First-principles data

According to r2SCAN, tetragonal ZnFe (P4/mmm) has a maximum local magnetic moment of 2.73 Bohr magnetons, a μ_0M_s of 1.18 T, a spin polarization ratio at the Fermi energy (absolute value) of 38 % and a FM stabilisation energy against the most favourable competing order of 49 meV per magnetic atom. At the r2SCAN level, YTa7O19 (P-6c2) shows a calculated E<sub>g</sub> of 3.8 eV. According to r2SCAN, tetragonal Fe<sub>2</sub>SrSi<sub>2</sub> (I4/mmm) has a mean atomic volume of 18 Å^3/atom. According to r2SCAN, chalcopyrite NaPN<sub>2</sub> (I-42d) has a formation energy per atom of -0.8 eV atom⁻¹. At the r2SCAN level, tetragonal Au<sub>3</sub>ReTa<sub>2</sub> (P4/mmm) shows a formation energy per atom of -0.1 eV atom⁻¹. At the r2SCAN level, monoclinic Sn<sub>3</sub>Ir<sub>2</sub>La<sub>4</sub>Ge<sub>2</sub> (C2/m) shows a shear modulus of elasticity of 29 GPa and an elastic modulus of 77 GPa. According to r2SCAN, MnSiN2 (Pca21) has a mean atomic volume of 11 Å^3/atom. As measured, MnSiN2 (Pna21) has a volume of 10.83 Å³/atom (diffraction). At the r2SCAN level, the (010) orthorhombic Fe<sub>2</sub>CsTe<sub>2</sub> surface (Cmmm) shows a surface energy of 0.3 J m⁻². At the derived from AMSET without the carriers' screening of phonons (r2SCAN's bands fitted to HSE06's, with spin-orbit coupling), and from the phonons' Boltzmann equation (r2SCAN+U) level, monoclinic AuCuO<sub>2</sub> (P2<sub>1</sub>/c) (temperature: 300) shows an n-type zT_max at 600 K with κ<sub>lat</sub> extrapolated from 300 K of 0.24. At the vdW-DF-cx level, Ta3WS8 (Imm2) shows a mean atomic volume of 18 Å^3/atom. At the G0W0@r2SCAN level, monoclinic TiMgDy<sub>2</sub>O<sub>6</sub> (P2<sub>1</sub>/c) (gap: G0W0) (remark: 4f levels left out) shows a calculated lowest direct QP bandgap (G0W0, before subtracting the exciton binding energy) of 5.77 eV. At the HSE06 with spin-orbit coupling level, α-GeSe shows a calculated E<sub>g</sub> of 1.4 eV. In the lab, it shows a band gap of 1.1 eV (orthorhombic, indirect). At the r2SCAN+U level, triclinic MoCu<sub>3</sub>O<sub>6</sub> (P1) shows a total magnetic moment per atom of 0.0 μB/atom. At the r2SCAN level, hexagonal ZnTi<sub>4</sub>B<sub>6</sub> (P-6m2) shows a density of 4.82 g cm⁻³, an E<sub>compound</sub> − E<sub>competing</sub> phases of 47 meV per atom, a cohesive energy (E<sub>coh</sub>) of 6.13 eV atom⁻¹ and a DOS(E<sub>F</sub>) of 0.21 per eV per atom. At the r2SCAN level, orthorhombic Ti<sub>4</sub>ScN<sub>5</sub> (Immm) shows a mean atomic volume of 10 Å^3/atom. At the r2SCAN level, cubic Pt<sub>2</sub>Zr<sub>4</sub>N (Fd-3m) shows a formation energy per atom of -1.3 eV atom⁻¹. At the AMSET without the carriers' screening of phonons (r2SCAN's bands fitted to HSE06's, with spin-orbit coupling) level, Ca3Al2As4 (C2/c) shows a relative contribution of polar optical phonons to hole scattering in the pure crystal at 900 K of 98 %, an AMSET p-type PF_best/PF_worst at 900 K and the optimal doping for the best axis of 2.8, a maximum p-type power factor along the best axis at 900 K from AMSET of 6.8 μW/(cm K²), an electrical conductivity σ computed with AMSET for 10¹⁹ cm⁻³ hole doping at 900 K of 23 S/cm and a hole mobility at p = 10¹⁹ cm⁻³ and 900 K (AMSET) of 14 cm2/V·s. According to r2SCAN+rVV10, hexagonal W<sub>2</sub>Si<sub>3</sub>As<sub>3</sub>S<sub>4</sub> (P-6) has a density of 5.24 g cm⁻³, an E<sub>compound</sub> − E<sub>competing</sub> phases of 23 meV per atom and a cohesive energy (E<sub>coh</sub>) of 4.89 eV atom⁻¹. At the Boltzmann transport at a constant relaxation time (r2SCAN's bands fitted to HSE06's, with spin-orbit coupling) level, ZrIBr (Cm) (temperature: 900, bands: hse06, doping: 19) shows a S (p = 10¹⁹ cm⁻³, T = 900 K, constant τ) of 444 μV K⁻¹, a hole inertial (conductivity) effective mass at 900 K for p = 10¹⁹ cm⁻³ of 0.68 m0, a N<sub>v</sub>*K* (p-type, 10¹⁹ cm⁻³, 900 K) of 2.1, a maximum p-type power factor at 900 K (τ = 10 fs) of 34.4 μW/(cm K²), a maximum p-type power factor along the best axis at 900 K (τ = 10 fs) of 52.3 μW/(cm K²) and a p-type power factor anisotropy at 900 K (best-axis peak over worst-axis value at the same doping) of 10.7. According to r2SCAN, Na4Pt2O (I4/mmm) has a mean atomic volume of 16 Å^3/atom. At the r2SCAN+D4 level, the (20-21) NiAs-type TiSe surface shows a surface energy of 1.0 J m⁻². At the r2SCAN+U level, tetragonal PdCuO<sub>2</sub> (I4<sub>1</sub>22) shows a mean atomic volume of 12 Å^3/atom. According to r2SCAN+U, Pm7Mn9O28 (Cm) has a mean atomic volume of 12 Å^3/atom. At the r2SCAN+DMFT at 600 K with a fixed double counting level, cubic Fe<sub>12</sub>Y<sub>11</sub>C<sub>18</sub> (I-43m) (double counting: fixed, bands: r2scan, kelvin: 600) shows an electronic contribution to the thermal conductivity of the paramagnetic phase at 600 K (DMFT) of 6.1 W/(m·K). At the r2SCAN level, cubic TaTi<sub>3</sub>Sr<sub>4</sub>O<sub>12</sub> (Im-3m) shows a mean atomic volume of 12 Å^3/atom. According to r2SCAN, rhombohedral HgPbO<sub>3</sub> (R-3c) has a formation energy per atom of -0.7 eV atom⁻¹. According to r2SCAN, the (110) orthorhombic Ga<sub>2</sub>ZnY surface (Cmcm) has a surface energy of 1.2 J m⁻². According to r2SCAN+rVV10, tetragonal GeS<sub>2</sub> (P4<sub>2</sub>/nmc) (temperature: 300) has a phonon thermal conductivity along the c axis at 300 K from r2SCAN Boltzmann transport calculations of 1.29 W/(m·K). At the r2SCAN level, MgGeN2 (I-42d) shows an incompressibility of 164 GPa. According to r2SCAN, hexagonal InNi<sub>3</sub>GeSi (P-6m2) has a density of 7.61 g cm⁻³, an E<sub>compound</sub> − E<sub>competing</sub> phases of 29 meV per atom, a cohesive energy (E<sub>coh</sub>) of 4.48 eV atom⁻¹ and a DOS(E<sub>F</sub>) of 0.26 per eV per atom. At the r2SCAN level, the (20-21) surface of Mn3Co3Ge2P (P-62m) shows a work function Φ of 4.4 eV. At the r2SCAN+U with independent particles and r2SCAN+U's gap, where absorption reaches 1 per μm level, TiVO3 (R-3) (gap: own, wavelength: 589, thickness: 500) (remark: by direct transitions alone, 0.20 eV above the indirect gap) shows a threshold energy hν for an absorption coefficient of 1 per micron of 1.24 eV.